Simulation summary

monoclinic PtZrS4 in P2/m, -1% (100) biaxial strain | r2SCAN+D3(BJ) | a-axis length: 5.821 Å | unit-cell parameter b: 3.579 Å | unit-cell edge length c: 5.859 Å | calculated density: 5.643 g cm⁻³ | mean nearest-neighbour distance: 2.442 Å | shortest Zr–neighbor distance in the first coordination shell: 2.547 Å
WO2 in I41/a | r²SCAN (remark: doubtful: two programs disagree under PBEsol) | a-axis length: 13.88 Å
In2Ga3Al3N8 in P3m1 | HSE | a-axis length: 3.236 Å | unit-cell edge length c: 21.14 Å | calculated density: 5.473 g cm⁻³ | mean nearest-neighbour distance: 1.933 Å
2H-NbSe2, +3% [1-100] uniaxial strain | r2SCAN+D3(BJ) | a-axis length: 3.530 Å | unit-cell edge length c: 12.84 Å | calculated density: 6.136 g cm⁻³ | mean nearest-neighbour distance: 2.599 Å | shortest Se–neighbor distance in the first coordination shell: 2.599 Å | maximum distance from Se to its first-shell neighbors: 2.622 Å [experiment: unstrained NbSe2 (P63/mmc): a = 3.44 Å; unstrained NbSe2 (hexagonal, P63/mmc): density 6.3 g/cm³ (298 K)]
PS3F in Pc | HSE06+D3 | a-axis length: 5.962 Å | unit-cell parameter b: 6.550 Å | unit-cell edge length c: 7.053 Å | calculated density: 2.022 g cm⁻³ | mean nearest-neighbour distance: 1.817 Å | angle between the a and c axes of the conventional cell: 119.4 °
Cs2RbKCd4P4 in C2/m, +2% biaxial strain in the (010) plane | r²SCAN | a-axis length: 23.65 Å | unit-cell parameter b: 4.382 Å | unit-cell edge length c: 7.813 Å | calculated density: 4.187 g cm⁻³ | mean nearest-neighbour distance: 2.957 Å | shortest Cd–neighbor distance in the first coordination shell: 2.560 Å
cubic BaSnO3 in Pm-3m, at 2 GPa | r²SCAN | a-axis length: 4.119 Å | calculated density: 7.226 g cm⁻³ | mean nearest-neighbour distance: 2.230 Å | ⟨dNN⟩ (Sn site, 6-fold coordination): 2.059 Å [experiment: BaSnO3 (cubic, Pm-3m) at ambient pressure: a = 4.117 Å; BaSnO3 (perovskite type, Pm-3m) at ambient pressure: density 7.232 g/cm³ (X-ray cell volume)]
orthorhombic Ge2N2O in Cmc2_1, +1% [010] uniaxial strain | GGA-PBEsol | a-axis length: 9.322 Å | unit-cell parameter b: 5.841 Å | unit-cell edge length c: 5.123 Å | calculated density: 4.507 g cm⁻³ | mean nearest-neighbour distance: 1.790 Å | shortest Ge–neighbor distance in the first coordination shell: 1.766 Å [experiment: Ge2N2O (Cmc21): a = 9.312, b = 5.755, c = 5.105 Å (time-of-flight neutron diffraction, on the paper's own axes)]
orthorhombic Al4IrNiLu2 in Amm2 | r²SCAN | a-axis length: 6.937 Å | unit-cell parameter b: 4.071 Å | unit-cell edge length c: 9.923 Å | calculated density: 8.401 g cm⁻³ | mean nearest-neighbour distance: 2.551 Å | shortest Ni–neighbor distance in the first coordination shell: 2.444 Å
TlMnF3 in Pm-3m | GGA-PBEsol | a-axis length: 4.207 Å | calculated density: 7.056 g cm⁻³ | mean nearest-neighbour distance: 2.278 Å | shortest Tl–neighbor distance in the first coordination shell: 2.975 Å | maximum distance from Tl to its first-shell neighbors: 2.975 Å [experiment: a = 4.251 Å (cubic perovskite, single crystal, 298 K), density 6.79 g/cm³ (cubic perovskite)]
monoclinic C4HClN2S2 in P2_1/c, at 1.5 gigapascals | r2SCAN+D3(BJ) | a-axis length: 7.341 Å | unit-cell parameter b: 10.72 Å | unit-cell edge length c: 7.605 Å | calculated density: 2.020 g cm⁻³ | mean nearest-neighbour distance: 1.350 Å | shortest C–neighbor distance in the first coordination shell: 1.082 Å
NbWMoSe6 in Cm, -3% biaxial strain in the (010) plane | r2SCAN+D3(BJ) | a-axis length: 12.51 Å | unit-cell parameter b: 3.403 Å | unit-cell edge length c: 9.765 Å | calculated density: 7.875 g cm⁻³ | mean nearest-neighbour distance: 2.517 Å | shortest Mo–neighbor distance in the first coordination shell: 2.516 Å
monoclinic Ge3Si in C2/m, +1.5% [100] uniaxial strain | r²SCAN | a-axis length: 26.38 Å | unit-cell parameter b: 3.961 Å | unit-cell edge length c: 6.853 Å | calculated density: 4.581 g cm⁻³ | mean nearest-neighbour distance: 2.418 Å | shortest Si–neighbor distance in the first coordination shell: 2.379 Å
monoclinic Ta2O5 in C2/m | HSE | a-axis length: 8.614 Å | unit-cell parameter b: 6.675 Å | unit-cell edge length c: 5.888 Å | calculated density: 5.809 g cm⁻³ | mean nearest-neighbour distance: 1.870 Å | angle between the a and c axes of the conventional cell: 131.7 ° [experiment: Ta2O5 (phase not stated): density 8.2 g/cm³ (printed as specific gravity)]
monoclinic MoSe2 in C2/m, at 0.5 gigapascals | r2SCAN+rVV10 | a-axis length: 13.77 Å | unit-cell parameter b: 3.293 Å | unit-cell edge length c: 5.928 Å | calculated density: 6.763 g cm⁻³ | mean nearest-neighbour distance: 2.534 Å | shortest Se–neighbor distance in the first coordination shell: 2.500 Å [experiment: MoSe2 (P63/mmc) at ambient pressure: density 6.9 g/cm³]
trigonal Al3Ga5Se7S in P3m1 | HSE06+D3 | a-axis length: 3.729 Å | unit-cell edge length c: 32.89 Å | calculated density: 4.253 g cm⁻³ | mean nearest-neighbour distance: 2.436 Å | shortest Se–neighbor distance in the first coordination shell: 2.435 Å | maximum distance from Se to its first-shell neighbors: 2.453 Å